Sr2Hf7O16 in R-3, No. 148
functional: r2SCAN
high-frequency dielectric constant: 4.23
ionic part of the relative permittivity: 13.7
optical refractive index: 2.06
birefringence Δn: 0.025
reflectivity below the band gap: 0.120
clamped-ion polarisability: 38.8 Å³ per formula unit

Ba3CrSn2O9 in C2/m, No. 12
functional: r2SCAN+U and HSE06
high-frequency dielectric constant: 4.79
ionic part of the relative permittivity: 23.9
optical refractive index: 2.19
birefringence Δn: 0.099
reflectivity below the band gap: 0.139
clamped-ion polarisability: 26.8 Å³ per formula unit

CaSc2HfO6 in R3, No. 146
functional: r2SCAN
high-frequency dielectric constant: 4.09
ionic part of the relative permittivity: 12.6
optical refractive index: 2.02
birefringence Δn: 0.063
reflectivity below the band gap: 0.115
clamped-ion polarisability: 15.1 Å³ per formula unit

trirutile MgSb2O6
functional: r2SCAN
high-frequency dielectric constant: 3.82
ionic part of the relative permittivity: 6.18
optical refractive index: 1.96
birefringence Δn: 0.080
reflectivity below the band gap: 0.105
clamped-ion polarisability: 11.7 Å³ per formula unit
expt.: refractive index 1.885 (bystromite, at 589 nm)

TlAlO2 in Fd-3m, No. 227
functional: r2SCAN
remark: has imaginary modes
high-frequency dielectric constant: 4.87
optical refractive index: 2.21
birefringence Δn: 0.000
reflectivity below the band gap: 0.141
clamped-ion polarisability: 8.59 Å³ per formula unit
highest LO frequency of the IR-active modes: 984 cm-1

CuHgSCl in Pmma, No. 51
functional: r2SCAN and r2SCAN+rVV10
remark: has imaginary modes
high-frequency dielectric constant: 6.02
optical refractive index: 2.45
birefringence Δn: 0.301
reflectivity below the band gap: 0.177
clamped-ion polarisability: 13.2 Å³ per formula unit
highest LO frequency of the IR-active modes: 361 cm-1

CaB2O4(II)
functional: HSE06
high-frequency dielectric constant: 2.68
optical refractive index: 1.64
birefringence Δn: 0.085
reflectivity below the band gap: 0.058
clamped-ion polarisability: 6.20 Å³ per formula unit

NdTaO4 in C2/c
functional: r2SCAN
high-frequency dielectric constant: 4.28
ionic part of the relative permittivity: 15.7
optical refractive index: 2.07
birefringence Δn: 0.104
reflectivity below the band gap: 0.121
clamped-ion polarisability: 9.94 Å³ per formula unit
expt.: electronic permittivity 4.57 (M-type fergusonite, I2/a, ceramic, 300 K, infrared reflectivity fit)